Formula & Space group & Case & Theory & Remark & Result & experiment \\
\hline
ZnHfS$_3$ & #167 & - & r2SCAN meta-GGA & - & directional harmonic mean hole mass ⟨1/m$_h$*⟩⁻¹ 0.418 m_e; highest Γ-point phonon frequency of the simulation cell 394.8 cm^-1 & - \\
Sc$_3$Bi$_2$S & #12 & - & DFT-LDA & - & theoretical bandgap 0.00 eV & - \\
TaOs3 & Pm-3m & - & HSE06 hybrid DFT & - & DOS near E$_F$ (about ±0.2 eV) 0.814 states/eV per atom; average electron speed at the Fermi level 5.736 10⁵ m/s & - \\
FeCoGe4 & Cmmm & - & OFR2 & - & total magnetic moment per atom 0.17 μ_B/atom & - \\
CsRbPtH2 & R3m & - & DFT-LDA & - & cell volume per atom 27.1 A^3/atom & - \\
CsKSe & #129 & - & HSE06 hybrid DFT & - & unit-cell edge length a 5.307 angstrom; c lattice constant 8.617 angstrom; mass per unit volume 3.434 g/cc; average nearest-neighbor distance 3.377 angstrom & - \\
MgBiSbF$_{12}$ & #1 & - & HSE06+D3(BJ) & - & theoretical bandgap 5.25 eV & - \\
zinc-blende CaO & - & - & DFT (PBEsol) & - & cell volume per atom 17.4 A^3/atom & CaO (Fm-3m): volume 13.92 Å³/atom (298 K, diffraction) \\
CrB$_4$ & #71 & -1.6% biaxial strain in the (001) plane & PET-OMAD-S (machine-learned potential) & - & cell volume per atom 7.1 A^3/atom & unstrained CrB4 (Immm): volume 7.45 Å³/atom (diffraction) \\
ordered Mg$_{0.2}$Cd$_{0.2}$Zn$_{0.6}$S & #160 & - & DFT (PBEsol) & - & frequency of the lowest Γ-point optical mode (negative values denote imaginary frequencies) 33.34 cm^-1; one-third of the trace of the high-frequency dielectric tensor 5.709; κ$_{ph}$(300 K) perpendicular to the c axis 11.15 W m-1 K-1; orientation-averaged phonon thermal conductivity at 300 K for isotopically pure material 9.301 W m-1 K-1; mean long-wavelength refractive index 2.389 & - \\
Al$_3$Ni$_2$ & #65 & - & rev-vdW-DF2 & doubtful: it includes the strain energy of another functional's geometry & E$_{form}$ -0.54 eV/atom & Al3Ni2 (hexagonal, P-3m1): formation enthalpy -282.4 kJ/mol, or -0.5854 eV/atom (298 K) \\
ordered Cd$_{0.75}$Zn$_{0.25}$Se$_{0.25}$Te$_{0.75}$ & #160 & - & r2SCAN meta-GGA & - & theoretical E$_g$ (direct) 0.884 eV & - \\
Pt3Se2S6 & P1 & - & MACE-MPA-0 (machine-learned potential) & - & cell volume per atom 18.8 A^3/atom & - \\
Al$_2$NP & #160 & -3.6% biaxial strain in the (0001) plane & SCAN+rVV10 & - & strain energy E$_s$ 31.88 meV/atom; average in-plane stress (tensile positive) -9.256 GPa & - \\
HfPbSi$_2$O$_8$ & #119 & - & r2SCAN meta-GGA & - & electron effective mass m* 0.38 m_e & - \\
WMoRu4Ag2 & Amm2 & - & DFT (PBEsol) & - & E$_{form}$ 0.33 eV/atom & - \\